1. Ag4TeS5 in I4/m, at 5 GPa: DFT (PBEsol) mean atomic volume 18 Å3/atom
2. tetragonal Lu3PdNi2 in P4/mmm, -1% (100) biaxial strain: HSE06 hybrid DFT mean atomic volume 19 Å3/atom
3. BaHgAsF in P4/nmm, at 3 GPa: WC mean atomic volume 21 Å3/atom
4. triclinic Li2InAlS2TeSe in P1: DFT (PBEsol) mean atomic volume 24 Å3/atom
5. orthorhombic RbAg3I6 in Cmmm: r2SCAN meta-GGA mean atomic volume 38 Å3/atom
6. Zr3Au in P4/mmm: OFR2 mean atomic volume 21 Å3/atom; vs expt.: Zr3Au (Pm-3n): volume = 20.64 Å³/atom (diffraction)
7. monoclinic C3H9ClGe in P21/m: HSE06+D3 mean atomic volume 11 Å3/atom
8. LaAg2Pb2 in I4/mmm: DFT (PBEsol) mean atomic volume 26 Å3/atom